Mn2OTe (P4/mmm) / r²SCAN / mean atomic volume: 17.8 Å³ per atom
Al2 Co1 Zr4 (Cmmm) / r²SCAN / mean atomic volume: 18.9 Å³ per atom
Cs6 Pd2 Pt1 (Cmcm) / PBE / mean atomic volume: 42.9 Å³ per atom
cubic cobalt(II) oxide (Fm-3m) / r2SCAN+U / mean atomic volume: 9.7 Å³ per atom; vs measured: volume = 9.71 Å³/atom (diffraction)